rocksalt InTe / TM / calculated E_gap 0.00 eV [measured: InTe (I4/mcm): band gap 0.22 eV (polycrystal, optical absorption)]
monoclinic N₂OZr₂ in C2/m / vdW-DF-cx / calculated E_gap 2.23 eV
BeTe in F-43m / TM / calculated E_gap 1.93 eV [measured: band gap 2.8 eV]
trigonal ordered Ga₀.₂₅Al₀.₇₅N in P3m1, -0.75% [0001] uniaxial strain / DSH / calculated E_gap 5.46 eV [measured: Ga0.25Al0.75N (alloy, wurtzite, P63mc): band gap 5.25 eV (film, 300 K, deep-UV photoluminescence)]
orthorhombic VNb intermetallic in Imma / PBEsol / calculated E_gap 0.00 eV
monoclinic ordered Cd₀.₂₅Zn₀.₅Hg₀.₂₅Se₀.₂₅Te₀.₇₅ in Cm / HSE06 / calculated E_gap 1.13 eV
zincblende BeSe in F-43m, biaxial ε∥ = +1%, (001) plane / DSH+SOC / calculated E_gap 3.72 eV [measured: unstrained BeSe (F-43m): band gap 4.2 eV]
hexagonal CsZnP (cesium zinc phosphide) in P6₃/mmc / HSE06 / calculated E_gap 1.19 eV
hexagonal Zr₃In₃Al₂ intermetallic in P-62m / r2SCAN+SOC / calculated E_gap 0.00 eV
rhombohedral ordered CdS₀.₂Se₀.₆Te₀.₂ in R3m / HSE06 / calculated E_gap 0.00 eV
CoPt3 in Pm-3m, +3.6% shear strain between [110] and [001] / r2SCAN+SOC / calculated E_gap 0.00 eV
monoclinic O₄SbSc in P2₁/c / HSE06 / calculated E_gap 4.09 eV
cubic ordered Mg₀.₇₅Zn₀.₂₅O in Pm-3m, -3% [111] uniaxial strain / QSGW / calculated E_gap 6.35 eV
TiHfTaGe6 in P2, at 3 GPa / HSE06 / calculated E_gap 0.00 eV
cubic Cr₃PtN (chromium platinum nitride) in Pm-3m / HSE06 (remark: not the ground state; doubtful) / calculated E_gap 0.00 eV
trigonal K₂CuIrH₆ (potassium copper iridium hydride) in P-3m1, biaxial ε∥ = +1%, (0001) plane / GW (G0W0@r2SCAN) / calculated E_gap 3.30 eV